Experimentally, GaP (P63mc) has a band gap of 2.19 eV (nanostructure, film, 10 K, photoluminescence excitation). Calculations on wurtzite GaP (constrained to the AlP lattice) with GGA-PBE yield a calculated Eg^dir of 1.249 eV.

Calculations on FeGa2Al4 in Cmcm with GGA-PBE yield a cell volume per atom of 15.4 Å^3/atom.

Calculations on Ti3Nb3Al2C4 in P3m1 with GGA-PBE yield a unit-cell parameter a of 3.119 Å, a unit cell dimension c of 18.75 Å, a calculated density of 5.512 g/cm^3 and an average nearest-neighbour interatomic distance of 2.264 Å.

Calculations on Ca6PSbCl6 in P4/mmm with PET-OMAD-S (machine-learned potential) yield a softest optical mode frequency at q = 0 (negative if unstable) of 53.07 cm-1.

With PBE+D3(BJ), we obtain for RbH2PO4 in P21/m (remark: doubtful: it includes the strain energy of another functional's geometry) a ΔE relative to P21/c of 6.76 meV per atom.

As measured, unstrained HfO2 (phase not stated) has a density of 10.2 g/cm³. With LDA, we obtain for tetragonal HfO2 ((001)-plane biaxial strain: +1.5%) a unit-cell parameter a of 3.580 Å, a unit cell dimension c of 5.045 Å, a calculated density of 10.81 g/cm^3, an average nearest-neighbour interatomic distance of 2.065 Å, a shortest O–neighbor distance in the first coordination shell of 2.065 Å and a largest O–ligand distance in the first coordination shell of 2.574 Å.

Calculations on TaNb in Pm-3m (at 4 GPa) with WC yield a density of states N(E) averaged over approximately EF ± 0.2 eV of 1.430 states/eV per atom and a mean Fermi velocity ⟨vF⟩ of 5.646 10⁵ m/s.

In the lab, BaTiO3 (Amm2) shows a volume of 12.87 Å³/atom (diffraction). Calculations on BaTiO3 in Amm2 with PET-OMat-S (machine-learned potential) yield a cell volume per atom of 13.6 Å^3/atom.